{"compound": "YCa2S3", "space_group": "P-3m1, #164", "method": "r2SCAN+rVV10", "reflectance difference between polarizations at 1550 nm [points]": 55}
{"compound": "SiO2", "space_group": "P42/n, #86", "method": "DFT-HSE06", "calculated direct band gap [eV]": 7.52, "experiment": "SiO2 (P42/mnm): optical gap 8.75 eV (single crystal, 290 K, optical absorption threshold)"}